First-principles data

## beta-InGaO3
HSE06@PBE results
calculated direct band gap: 2.738 eV
measured: band gap 3.3 eV (β-Ga2O3 type, approximate)

## H4NF [P63mc]
HSE06@PBE results
calculated direct band gap: 8.219 eV

## monoclinic ordered ZnS0.5Se0.5 [Cm]
HSE06@PBE results
calculated direct band gap: 2.765 eV

## cubic calcium titanium tin oxide (Ca2TiSnO6) [Fm-3m]
HSE06 results
calculated direct band gap: 4.880 eV

## 2H-SnS2, at 3 GPa
GW (G₀W₀@PBE) results
calculated direct band gap: 2.377 eV
measured: SnS2 (P-3m1) at ambient pressure: smallest direct gap 2.88 eV (optical measurement)

## monoclinic cadmium zinc oxide (CdZn2O3) [Cm]
HSE06@PBE results
calculated direct band gap: 1.555 eV

## monoclinic ordered GeS0.25Se0.75 [P2_1], +1.2% uniaxial strain along [010]
HSE06@PBE results
calculated direct band gap: 1.514 eV

## monoclinic ordered Sc0.6Al0.4N [C2/m]
LDA results
calculated direct band gap: 1.338 eV